Calculated properties

MgTe3 (P-421m) / HSE06@PBE / theoretical band gap: 0.94 eV
Cr2SbBr2I (#25) / r2SCAN+rVV10 / theoretical band gap: 0.00 eV
SnZr2HfS8 (#82) / HSE06@PBE / theoretical band gap: 1.90 eV
ScBN2 (#25), on the lattice of AlBN2 / LDA / theoretical band gap: 0.00 eV
ZnTe (#186) / PBE0@PBE / theoretical band gap: 2.96 eV [measured: ZnTe (phase not stated): band gap = 2.25 eV (direct, mainly room-temperature values)]
HfNb3Si2C6 (P3m1) / PBEsol / theoretical band gap: 0.00 eV
GeSSe (#10) / optB88-vdW / theoretical band gap: 0.00 eV
SnSiO4 (#3), at 1.5 GPa / PBEsol / theoretical band gap: 2.22 eV
AlGaScY2N5 (#8) / B3LYP / theoretical band gap: 2.49 eV
SnTi3Se8, 2D sheet, -2% biaxial strain in its plane / PBE / theoretical band gap: 0.00 eV
NbMnAs2 (#164), +2% biaxial strain in the (0001) plane, other dimensions held / LDA / theoretical band gap: 0.00 eV
Ga2LuLaO6 (#121) / HSE06 / theoretical band gap: 5.35 eV
luzonite-type AlGa3As4, at 2 GPa / r2SCAN / theoretical band gap: 1.49 eV [measured: Ga0.75Al0.25As (alloy, F-43m): band gap = 1.81 eV (film, 300 K, direct, reflectivity)]
Heusler AlFe2V, -3% uniaxial strain along [001] / WC / theoretical band gap: 0.00 eV
NbScSi2 (#31), +2.4% biaxial strain in the (010) plane / PBEsol / theoretical band gap: 0.00 eV
VO2 (I4/m) / PBE / theoretical band gap: 0.00 eV [measured: VO2 (monoclinic M): band gap = 0.7 eV (approximate, insulating low-temperature phase)]
SnZnS2 (P-6m2), at 0.5 GPa / GLLB-SC / theoretical band gap: 0.84 eV
Al2Ti4CN (#164) / revPBE / theoretical band gap: 0.00 eV
LaN (#186), on the lattice of AcN / PBEsol / theoretical band gap: 1.11 eV
AlLaO3 (#140), +1% biaxial strain in the (001) plane / PBE / theoretical band gap: 3.70 eV [measured: unstrained AlLaO3 (perovskite, R-3c): band gap = 5.6 eV]
GaInPSb (#156), on the lattice of InGaAsSb / r2SCAN (remark: doubtful: the gap is so narrow that the bands may be crossed or inverted) / theoretical band gap: 0.10 eV
Al3Ni2Co2 (#166) / PBE / theoretical band gap: 0.00 eV
Ge2BiSbTe5 (#160), at 3 GPa / HSE06 (remark: doubtful: the gap is so narrow that the bands may be crossed or inverted) / theoretical band gap: 0.14 eV
rock-salt SrTe (Fm-3m), -2.4% biaxial strain in the (111) plane / PBE+D3 / theoretical band gap: 1.46 eV [measured: unstrained SrTe (Fm-3m): smallest direct gap = 3.6 eV (optical spectroscopy)]